{"formula": "BiCdO3", "sg": "R3", "xc": "r²SCAN's bands fitted to HSE06's (with spin-orbit coupling)", "E_CBM − E_VBM of the bands used (HSE06+SOC) [eV]": 1.76}
{"formula": "FeCoB2", "sg": "Pmc21", "xc": "r²SCAN+DMFT at 600 K with a fixed double counting", "resistivity change with the assumed scattering rate scaled by 0.1 [%]": 38, "paramagnetic DMFT electronic thermal conductivity at 600 K [W/(m·K)]": 8.2}
{"formula": "CsAgO", "sg": "I4/mmm", "xc": "DFT-r2SCAN", "compression modulus [GPa]": 25}
{"formula": "Sn2O3", "sg": "P21/c", "case": "bands: hse06, direction: fastest, kelvin: 300, field: 300, length: 50", "xc": "ensemble Monte Carlo (on r²SCAN's valleys corrected by HSE06)", "peak electron drift velocity [10⁷ cm/s]": 1.46, "E-field to attain 90% of max. electron velocity [kV/cm]": 270, "drift velocity of electrons in an electric field of 300 kV/cm [10⁷ cm/s]": 1.36, "mean electron energy ⟨E⟩ (F = 300 kV/cm) [eV]": 0.123, "electron ⟨v⟩ over the first 50 nm travelled at F = 300 kV/cm [10⁷ cm/s]": 1.35, "electron drift mobility in the field direction from Monte Carlo simulation [cm²/(V s)]": 150}
{"formula": "MgCdSeS", "sg": "P3m1", "xc": "DFT-r2SCAN", "a-axis lattice thermal conductivity at room temperature (r2SCAN, phonon BTE) [W/(m·K)]": 10.69, "lattice thermal conductivity along the b axis at room temperature (BTE, r2SCAN) [W/(m·K)]": 10.69, "c-axis κ_lat at room temperature from first-principles Boltzmann transport (r²SCAN) [W/(m·K)]": 7.53, "phonon MFP at 50% of cumulative κL at room temperature from the Boltzmann transport equation with r2SCAN [nm]": 39.9, "mean κ_lat at room temperature with no phonon–isotope scattering (r2SCAN phonon BTE) [W/(m·K)]": 9.97, "Γ_4ph/Γ_total of heat-carrying phonons at room temperature (r2SCAN, BTE) [%]": 19.7}
{"formula": "Mg2OTe", "sg": "Pmmn", "xc": "DFT-HSE06", "volume [A^3/atom]": 17.4}
{"formula": "defect chalcopyrite CdGa2Se4", "sg": "I-4", "xc": "DFT-r2SCAN", "volume [A^3/atom]": 26.1, "experiment": "volume 25.28 Å³/atom (diffraction)"}
{"formula": "Sr5Ti5O13(1 0 3) slab", "sg": "P-1", "xc": "DFT-r2SCAN", "surface energy γ [J m⁻²]": 1.10}
{"formula": "CaGa2Te4", "sg": "I422", "xc": "DFT-r2SCAN", "electronic dielectric permittivity εel (r2SCAN meta-GGA)": 9.28}
{"formula": "ZrNbHgC", "sg": "P-3m1", "xc": "DFT-r2SCAN", "shear elastic modulus [GPa]": 78, "Young's modulus of elasticity [GPa]": 198}
{"formula": "discandium carbide", "sg": "R-3m", "xc": "DFT-r2SCAN", "remark": "the magnetic order is undecided", "highest magnetic moment on any atom [μ_B]": 0.02, "saturation magnetization [T]": 0.04, "magnitude of the spin polarisation P at the Fermi energy [%]": 37}
{"formula": "La3YO6", "sg": "Ia-3", "case": "wavelength: 193, thickness: 2000, diameter: 80, bias: 5, gap: HSE06, bands: semilocal", "xc": "AMSET (on r²SCAN's bands)", "electron mobility in the photodiode [cm²/(V s)]": 51.5, "hole mobility in the photodiode [cm²/(V s)]": 12.8}